## intermetallic NiAuIn2 (space group P2/m), biaxially strained by -1.5% in the (100) plane
PBEsol results
remark: doubtful
strain-induced change in total energy: 2.882 meV/atom

## Zn3Cu2O4Cl2 (space group I4/mmm)
r2SCAN+D3(BJ) results
formation energy from the elements: -0.85 eV atom⁻¹

## barium lead zirconium oxide BaPbZr2O6 (space group I4mm), biaxially strained by -0.8% in the (001) plane
PBEsol results
cell parameter a: 5.835 angstrom
lattice constant c: 8.477 angstrom
crystallographic density D_x: 7.168 g cm⁻³
average nearest-neighbor distance: 2.170 angstrom
shortest O–neighbor distance in the first coordination shell: 2.009 angstrom
maximum distance from O to its first-shell neighbors: 2.230 angstrom

## ordered W0.5Mo0.5 (space group Imma)
PBE results
cell parameter a: 3.171 angstrom
b lattice parameter: 4.488 angstrom
lattice constant c: 8.983 angstrom
crystallographic density D_x: 14.54 g cm⁻³
average nearest-neighbor distance: 2.748 angstrom

## TiReS3Se (space group P3m1)
PBE+D3(BJ) results
atomic volume: 18.1 Å^3/atom

## In4NAs3 (space group R3m), biaxially strained by +2.4% in the (10-10) plane
PBE results
electronic DOS in a window of about ±0.2 eV centered on the Fermi energy: 0.111 states/eV per atom

## ordered Mg0.5Zn0.5Cl2 (space group C2/m), biaxially strained by -1.6% in the (100) plane
PBEsol+D3 results
remark: doubtful
hole effective mass (harmonic mean over directions): 1.226 m_0

## Ga2SeS, sheet, +4.5% biaxial strain in its plane
HSE06@PBE results
remark: doubtful
E_vac − E_CBM: 4.06 eV

## ordered Al0.5In0.5N (space group P4/nmm)
PBE results
atomic volume: 11.0 Å^3/atom

## cubic lead titanium oxide (space group Pm-3m), pressurized to 7.5 GPa
PBE results
wavenumber of the lowest-lying optical phonon at the Brillouin zone centre (negative if imaginary): -130.8 cm⁻¹

## intermetallic NbW2Mo (space group Cmm2)
PBEsol results
computed E_gap: 0.00 eV

## ordered Sn0.125Si0.875 (space group P-43m), +1.5% [110] uniaxial strain, lateral dimensions fixed
r2SCAN results
wavenumber of the lowest-lying optical phonon at the Brillouin zone centre (negative if imaginary): 108.5 cm⁻¹

## NaCu4Se3 (space group P4/mmm)
PET-OMAD-S (machine-learned potential) results
atomic volume: 17.7 Å^3/atom

## marcasite-type RuP2 (space group Pnnm)
TPSS results
m_e*: 0.69 m_0

## cubic perovskite strontium titanium oxide
PBE results
remark: without LO-TO splitting
highest-frequency Γ mode without LO–TO splitting: 509 cm⁻¹
experiment: highest zone-centre phonon = 544 cm⁻¹ (cubic perovskite, single crystal, 300 K, infrared ellipsometry)

## Cs2NaInI6 (space group P4/mmm), at 1.5 GPa
HSE06 results
remark: doubtful: the step to a band edge, which was taken from another method's bands, may not hold here
computed smallest direct gap: 0.686 eV

## ScGaAlN3 (space group P3m1), +1.8% shear strain between [1-100] and [11-20]
PBE results
average nearest-neighbor distance: 2.113 angstrom
shortest Sc–neighbor distance in the first coordination shell: 2.200 angstrom
maximum distance from Sc to its first-shell neighbors: 2.213 angstrom

## cinnabar HgTe (space group P3121)
PET-MAD-S 1.6 (machine-learned potential) results
atomic volume: 33.3 Å^3/atom
experiment: HgTe (F-43m): volume = 33.85 Å³/atom (diffraction)

## Li2TaNbO6 (space group Pmm2)
PBEsol results
atomic volume: 12.3 Å^3/atom

## BiSbSe3, sheet
RPBE results
computed E_gap: 0.68 eV

## ilmenite-type LiTaO3 (space group R-3)
PBEsol results
remark: doubtful: it includes the strain energy of another functional's geometry
formation energy from the elements: -2.73 eV atom⁻¹
experiment: LiTaO3 (hexagonal, R3c): formation enthalpy = -1419.2 kJ/mol (298 K)

## Cd2Zn2S3Se (space group P3m1), +1.5% uniaxial strain along [0001]
HSE06@PBE results
computed smallest direct gap: 2.099 eV

## K2Na2OCl2 (space group I4/mmm)
PBE results
formation energy from the elements: -1.51 eV atom⁻¹

## Zr2GeSiO8 (space group C2/m)
SevenNet-0 (machine-learned potential) results
atomic volume: 11.0 Å^3/atom